Calculated properties

C₅H₆IN₃O₂ (P2₁2₁2₁, #19), under an applied pressure of 0.5 GPa | MN12-SX | calculated VBM–CBM gap: 2.51 eV [experiment: C5H6IN3O2 (P212121) at ambient pressure: optical gap 2.53 eV (UV-Vis transmission cutoff)]
Ca5B3O9F (Cm) | HSE06+BSE | real part of the complex refractive index at 589 nm with excitonic effects: 1.751
RuSn₂HfBa₄O₁₂ (R3̄m, #166) | r2SCAN | total magnetic moment per atom: 0.10 Bohr magnetons per atom
Zn₂In₂O₅ (P3̄m1, #164), constrained to the Sc₂Zn₂O₅ lattice | rev-vdW-DF2 | average nearest-neighbour interatomic distance: 2.117 Å | avg. NN distance at the In site (3 neighbors): 2.044 Å
ordered K₀.₂₅Rb₀.₇₅LiTe (I4mm, #107), biaxial ε_∥ = -1%, (001) plane | r2SCAN | electron effective mass: 0.26 m₀
FeCrH (Pmma, #51), biaxial ε_∥ = +1.5%, (100) plane | PBEsol | DOS within ~0.2 eV of E_F: 0.783 states/eV per atom | E_strained − E_unstrained: 6.191 meV/atom | average in-plane normal stress (+ tensile, − compressive): 8.515 GPa
Sc2NiAl3 (R-3m) | HSE06 | DOS within ~0.2 eV of E_F: 0.552 states/eV per atom
BeZn2Se2Te (P3m1) | r2SCAN | formation energy from the elements: -0.71 eV/atom
NiRh2Ti3 (P-3m1), on the lattice of NiRh2Al3 | SCAN | calculated VBM–CBM gap: 0.00 eV
NiPd₂Si₄ (R3̄m, #166) | PBEsol (remark: without LO-TO splitting) | top zone-centre optical mode: 357 cm⁻¹
MnZrTe₄ (P3̄m1, #164) | MGGAC | total magnetic moment per atom: 0.50 Bohr magnetons per atom
Co₇Pd₃ (C2/m, #12) | optPBE-vdW | total magnetic moment per atom: 1.30 Bohr magnetons per atom
ordered In₀.₇₅Al₀.₂₅As (P2/m, #10), constrained to the In₃AlSb₄ lattice | PBEsol | avg. NN distance at the As site (6 neighbors): 3.000 Å
Cu₂Ni₃Co (P3̄m1, #164) | EAM (force field) | elastic stiffness coefficient c44: 64.41 GPa | Poisson's ratio ν_H in the Hill approximation: 0.293 | longitudinal sound velocity v_l (polycrystalline): 5.354 km s⁻¹ | transverse sound velocity v_t of the polycrystalline aggregate: 2.897 km s⁻¹ | θ_D from elastic constants: 429.9 K
TiCu2Ga (Fm-3m) | r2SCAN | density: 7.648 g/cm^3 | average nearest-neighbour interatomic distance: 2.584 Å | unit cell dimension a: 5.967 Å | avg. NN distance at the Cu site (8 neighbors): 2.584 Å
Co₆Fe₅Mn (Cmmm, #65) | PBEsol (remark: doubtful) | unit cell dimension a: 3.486 Å | b lattice parameter: 10.53 Å | c: 6.887 Å | density: 9.037 g/cm^3 | average nearest-neighbour interatomic distance: 2.435 Å